- 1T-PdS2: SCAN+rVV10 theoretical energy gap 0.00 eV [experiment: PdS2 (Pbca): band gap = 0.7 eV]
- Ba2LaNbO6 in No. 87, +1.6% uniaxial strain along [100], other dimensions held: revM11 theoretical energy gap 10.20 eV
- AuCu2Zn in No. 139: hybrid DFT (HSE06) theoretical energy gap 0.00 eV
- In5Al3P8 in R3m: DFT (r2SCAN) theoretical energy gap 1.54 eV
- CsRb2MnO4 in I-4: DFT (r2SCAN) theoretical energy gap 1.90 eV
- MnCo2Pt in No. 123: DFT (r2SCAN) theoretical energy gap 0.00 eV
- Cu2ZnSnS4 in No. 82, +2% uniaxial strain along [001]: HSE12s theoretical energy gap 1.75 eV
- RbLi2Bi in R3m: DFT (PBEsol) theoretical energy gap 0.00 eV
- La2C2N4IBr in No. 6: hybrid DFT (HSE06) theoretical energy gap 3.88 eV
- wurtzite BAs in No. 186, at 4 GPa: DFT (r2SCAN) theoretical energy gap 1.30 eV [experiment: BAs (zincblende, F-43m) at ambient pressure: band gap = 1.82 eV]
- LaFeF6 in No. 225: CAM-B3LYP theoretical energy gap 8.50 eV
- RuIn3 in No. 136, +2.4% uniaxial strain along [110]: hybrid DFT (HSE06) theoretical energy gap 0.52 eV
- HgAl2Se2 in No. 166: mBEEF theoretical energy gap 2.07 eV
- ZnAt2 in No. 164: DFT-LDA theoretical energy gap 1.08 eV
- Ti2GeAsTe2 in No. 115, on the lattice of Ti2SiAsTe2: HSE06+D3(BJ) theoretical energy gap 0.00 eV
- Mg2CdZnS4 in No. 38: hybrid DFT (HSE06) theoretical energy gap 3.32 eV
- W2Mo2SSe7 in P3m1: r2SCAN+rVV10 theoretical energy gap 0.61 eV
- BaRh2Sn2 in No. 139: vdW-DF-cx theoretical energy gap 0.00 eV
- bct Si in No. 139, +0.75% uniaxial strain along [001]: DFT (r2SCAN) theoretical energy gap 0.39 eV [experiment: unstrained Si (adamantine, Fd-3m): band gap = 1.12 eV (300 K)]
- rhombohedral Al4C3 in R-3m, -1% biaxial strain in the (10-10) plane: DFT (PBEsol) theoretical energy gap 1.13 eV [experiment: unstrained Al4C3 (R-3m): band gap = 3.0 eV (approximate value)]
- Al3PSb2 in No. 44, +4.5% biaxial strain in the (001) plane: PBEsol+D3 theoretical energy gap 0.60 eV
- CdZn4Se4Te in No. 160, +1.6% biaxial strain in the (11-20) plane: rVV10 theoretical energy gap 0.00 eV
- Hf2ZrS6 in No. 8: r2SCAN0 theoretical energy gap 2.74 eV
- RbK2ReO4 in No. 82: WC theoretical energy gap 2.01 eV
- FrKBr2 in R-3m: hybrid DFT (HSE06) theoretical energy gap 5.07 eV
- Zr2AgSi in P4/mmm: DFT-LDA theoretical energy gap 0.00 eV
- PtCd2 in No. 63: hybrid DFT (HSE06) theoretical energy gap 0.00 eV
- HfTaNbMo3 in Cmm2: DFT (PBEsol) theoretical energy gap 0.00 eV
- CaHfN2 in I-42d: DFT (PBEsol) theoretical energy gap 2.50 eV
- L21 Co2MnGa, +2% biaxial strain in the (111) plane: DFT (PBEsol) theoretical energy gap 0.00 eV [experiment: unstrained Co2MnGa (L2_1 full Heusler, Fm-3m): band gap = 0 eV (metallic, no gap)]
- LaCoH6 in R-3m, -1.5% biaxial strain in the (0001) plane: hybrid DFT (HSE06) theoretical energy gap 3.10 eV
- PtZnF4 in No. 82: hybrid DFT (HSE06) theoretical energy gap 2.27 eV